Simulation summary

Calculations on trigonal Ba₂MnO₃ (P-3m1) (16 GPa) with SCAN yield a net magnetization of 0.8 Bohr magnetons per atom.
Calculations on tetragonal CrPt₃ (I4/mmm) (all spins aligned parallel) with LDA yield a net magnetization of 0.4 Bohr magnetons per atom. Experiment gives CrPt3 (Cu3Au type, Pm-3m) a saturation moment per atom of 0.545 μB (0 K, ordered state).
Calculations on trigonal VHf₂Se₆ (P-31m) with rVV10 yield a net magnetization of 0.1 Bohr magnetons per atom.
With PBEsol+SOC, we obtain for orthorhombic PuSi (plutonium monosilicide) (Pnma) a net magnetization of 2.6 Bohr magnetons per atom. In the lab, PuSi (Pnma) shows a saturation moment per atom of 0.165 μB (saturation magnetisation).
With HSE06, we obtain for orthorhombic FeMoO₄ (ferrous molybdate) (Cmcm) (cell parameters taken from CuMoO₄) a net magnetization of 0.7 Bohr magnetons per atom.
With r2SCAN+rVV10, we obtain for monoclinic CuP₂MoSe₆ (C2/c) a net magnetization of 0.3 Bohr magnetons per atom.
With BEEF-vdW, we obtain for tetragonal Fe₄CoGa₅ (P4/mmm) a net magnetization of 0.2 Bohr magnetons per atom.
Calculations on tetragonal GdCr₂Ge₂ (I4/mmm) with r2SCAN+SOC yield a net magnetization of 1.4 Bohr magnetons per atom.
With r2SCAN+SOC, we obtain for trigonal Ti₂SiCrC₄ (P3m1) a net magnetization of 0.2 Bohr magnetons per atom.
Calculations on tetragonal HoAs₂O₄I (P4/mmm) with r²SCAN yield a net magnetization of 0.5 Bohr magnetons per atom.
Calculations on rhombohedral Mn₃Cu₃Se₈ (R-3m) (120° spin structure) with LDA yield a net magnetization of 0.0 Bohr magnetons per atom.
Calculations on cubic Cs₃TbF₆ (Fm-3m) with PBEsol+U yield a net magnetization of 0.6 Bohr magnetons per atom.